Simulation summary

At the MS2 level, spinel Si2GeN4 (remark: doubtful: it includes the strain energy of another functional's geometry) shows an E_form of -0.70 eV/atom. At the rSCAN level, a silicon-for-phosphorus substitution (Si(P)) (site 3 of 3) in Ga4Al2P3As3 in No. 156 (1 out of 9) (remark: doubtful: it includes the strain energy of another functional's geometry) shows a substitutional energy of 2.13 eV. At the HSE06 level, a 2D slab of rhombohedral chromic bromide (2 monolayers) shows an E_vac − E_VBM of 7.42 eV. At the PBE level, the (110) surface plane of CsTlClBr in No. 99 (film 10.3 angstroms in thickness) shows an EA of 2.05 eV. At the r2SCAN level, the neutral hydrogen interstitial (H(i)) in CeMg2Si2-type BaPd2As2 (30-atom cell, chemical potentials of the pure elements) shows a defect formation energy of 0.07 eV. According to HSE06, Bi substituting for Se in WSSe in P-6m2 (1 in 8) (remark: doubtful: the k-mesh, or the interpolation on it, may be too coarse) has a total spin magnetic moment of the cell of 0.000 Bohr magnetons and a maximum local spin moment of 0.000 Bohr magnetons. According to PBE, a phosphorus-for-oxygen substitution (P(O)) (site 7 of 8) in magnesium zinc oxide (MgZn7O8) in No. 156 (1 out of 24) has a total spin magnetic moment of the cell of 0.998 Bohr magnetons and a maximum local spin moment of 0.257 Bohr magnetons. According to PET-OMat-S (machine-learned potential), a neutral sodium vacancy (V(Na)) in barium sodium sulfide (BaNa2S2) in No. 164 (30-atom cell, chemical potentials of the pure elements) has a defect formation energy of 2.03 eV. According to PW91, the (100) surface plane of hafnium(IV) oxide in No. 137 (film 5.4 angstroms in thickness) has an E_vac − E_VBM of 4.74 eV. At the r2SCAN level, neutral phosphorus on the gallium site (P(Ga)) in gallium monophosphide in No. 166 (+0.75% biaxial (0001) strain, 28-atom supercell, P-rich conditions) (remark: doubtful: it includes the strain energy of another functional's geometry) shows a defect formation energy of 1.74 eV. At the PBEsol level, IrRh2Sn in I4/mmm shows a cell parameter a of 3.964 Å and a c lattice constant of 7.647 Å. At the PBE level, SnBi2Se2S in Imm2 shows an atomic volume of 27.5 Å3/atom. At the r2SCAN level, Bi substituting for Ge (site 1 of 2) in SnGe2Sb2Te6 in Cm (1 in 6) (remark: doubtful) shows a DOS within ~0.4 eV of E_F of 0.228 states/eV per atom. At the PBE level, the (100) surface plane of lutetium ruthenium silicide (LuRu2Si2) in No. 139 (film 6.2 angstroms in thickness) shows a surface energy γ of 2.18 J/m². According to PW91, silver aluminum ditelluride in No. 122 has an atomic volume of 31.8 Å3/atom. When it is measured, the volume is 29.31 Å³/atom (diffraction). At the PBE level, the (100) surface of TaV in P21/m (11.0 Å film) shows a surface energy γ of 2.58 J/m². According to LDA, SnGe2Sb6S3Te9 in Cm (remark: doubtful: it includes the strain energy of another functional's geometry) has an E_form of -0.17 eV/atom. According to PBE, the (100) surface plane of magnesium zinc oxide (Mg5ZnO6) in No. 12 (film 4.5 angstroms in thickness) has an E_vac − E_VBM of 3.92 eV. According to LDA, a 2D slab of magnesium tin oxide (MgSn5O6) in No. 6 (1L) (remark: doubtful) has an EA of 2.49 eV. At the PBE level, the (100) surface plane of diniobium pentoxide in No. 59 (film 9.5 angstroms in thickness) (remark: doubtful: it includes the strain energy of another functional's geometry) shows a surface energy γ of 0.72 J/m². According to r2SCAN, the (010) surface plane of Ge5Si in No. 44 (6.0 Å layer with hydrogen surface passivation) has a computed E_g (direct) of 1.756 eV. At the PBEsol level, a tin-for-silicon substitution (Sn(Si)) in zinc-blende SiGe in No. 216 (1 out of 16) shows a cell parameter a of 5.589 Å, an avg. dopant–NN distance (4 neighbors) of 2.584 Å and a volume change per atom of 1.744 %. At the LDA level, a neutral antimony vacancy (V(Sb)) in B2AsSb in No. 160 (28-site supercell) shows a total spin magnetic moment of the cell of 1 Bohr magnetons and a maximum local spin moment of 0.709 Bohr magnetons. At the r2SCAN+rVV10 level, I substituting for Te (site 2 of 4) in GeBi4Te7 in P-3m1 (1 in 21) (remark: doubtful: it includes the strain energy of another functional's geometry) shows a substitutional energy of 0.16 eV.